With HSE, we obtain for In₄BAs₂PSb₂ [Cm] (biaxial ε∥ = -1.6%, (001) plane) a theoretical smallest valence-to-conduction band gap at the same k-point of 0.408 eV, a strain energy per atom of 4.880 meV atom⁻¹ and a mean in-plane stress σ∥ (positive = tensile) of -1.862 GPa.

Calculations on Ba₃MgO₄ [Pmmm] with LDA yield a theoretical smallest valence-to-conduction band gap at the same k-point of 1.581 eV.

With HSE, we obtain for orthorhombic LaScO₃ [Pnma] (uniaxial strain ∥ [010]: -1.2%) a theoretical smallest valence-to-conduction band gap at the same k-point of 5.810 eV. Experimentally, unstrained LaScO3 (Pnma) has a band gap of 6.0 eV (onset of optical conductivity).

Calculations on InVO₄ [Cmcm] (+0.75% shear, axes [010] and [001]) with SOGGA11-X yield a theoretical smallest valence-to-conduction band gap at the same k-point of 7.027 eV.

Calculations on MgZn₃S₂Se₂ [R3m] (uniaxial strain ∥ [0001]: -0.5%) with HSE yield a theoretical smallest valence-to-conduction band gap at the same k-point of 2.668 eV.

Calculations on stannite-type Cu₂ZnSiTe₄ (external pressure of 6 GPa) with r²SCAN yield a theoretical smallest valence-to-conduction band gap at the same k-point of 0.830 eV. Experimentally, Cu2ZnSiTe4 (stannite, I-42m) at ambient pressure has a band gap of 1.47 eV (300 K, direct).

Calculations on BaSrSbF [P4/nmm] with r²SCAN yield a theoretical smallest valence-to-conduction band gap at the same k-point of 1.316 eV.

With HSE12s, we obtain for Hg₄SnPb₃S₄ [P3m1] a theoretical smallest valence-to-conduction band gap at the same k-point of 0.390 eV.

Calculations on GaAl₂P₂As [P3m1] with WC yield a theoretical smallest valence-to-conduction band gap at the same k-point of 1.503 eV.

With GGA-PBEsol, we obtain for Al₆PAs₅ [P-4m2] (external pressure of 3 GPa) a theoretical smallest valence-to-conduction band gap at the same k-point of 1.243 eV.

With HSE, we obtain for CaTeF₆ [Fm-3m] a theoretical smallest valence-to-conduction band gap at the same k-point of 5.765 eV.

Calculations on α-cristobalite GeO₂ with revM06 yield a theoretical smallest valence-to-conduction band gap at the same k-point of 7.638 eV. In experiments on GeO2 (rutile, P42/mnm), the band gap is 4.68 eV (10 K, optical absorption).

Calculations on Be2Si2P3Sb [C2] with HSEsol yield a theoretical smallest valence-to-conduction band gap at the same k-point of 1.383 eV.

Calculations on Mg5ZnO6 [Amm2] with r2SCAN50 yield a theoretical smallest valence-to-conduction band gap at the same k-point of 7.985 eV.

With HSE, we obtain for HfPt2Se5Te [Cm] a theoretical smallest valence-to-conduction band gap at the same k-point of 1.308 eV.

Calculations on Cd3Zn3S2Se4 [P3m1] (-0.8% uniaxial strain along [1-100]) with HSE yield a theoretical smallest valence-to-conduction band gap at the same k-point of 1.756 eV, a strain energy per atom of 0.289 meV atom⁻¹ and a σ_uniaxial (tensile > 0) of -0.465 GPa.

With LDA+U, we obtain for Ba₂CuO₂Cl [R-3m] a theoretical smallest valence-to-conduction band gap at the same k-point of 2.901 eV.

Calculations on MgZn₅Te₆ [P3m1] (biaxial ε∥ = +1.6%, (10-10) plane) with LDA yield a theoretical smallest valence-to-conduction band gap at the same k-point of 0.878 eV.

With r2SCAN0+SOC, we obtain for BaScSe2F [P4/mmm] (on the lattice of BaScS2F) a theoretical smallest valence-to-conduction band gap at the same k-point of 2.749 eV.

Calculations on Cd₅SSeTe₃ [R3m] (with the lattice vectors of Hg₅SSeTe₃) with HISS yield a theoretical smallest valence-to-conduction band gap at the same k-point of 1.338 eV.

Calculations on LuNbO4 [Pban] with Hartree-Fock yield a theoretical smallest valence-to-conduction band gap at the same k-point of 14.17 eV.

Calculations on BaB2SnO6 [R-3] (-1.5% biaxial strain in the (0001) plane) with HISS+SOC yield a theoretical smallest valence-to-conduction band gap at the same k-point of 7.177 eV.

With M08-HX, we obtain for ordered Sn₀.₂₅Si₀.₇₅ [Imm2] (uniaxial strain ∥ [001]: +1.6%, transverse dimensions constant) a theoretical smallest valence-to-conduction band gap at the same k-point of 2.794 eV.

Calculations on SnGe₂STe₂ [P3m1] (external pressure of 1 GPa) with HSE yield a theoretical smallest valence-to-conduction band gap at the same k-point of 0.805 eV.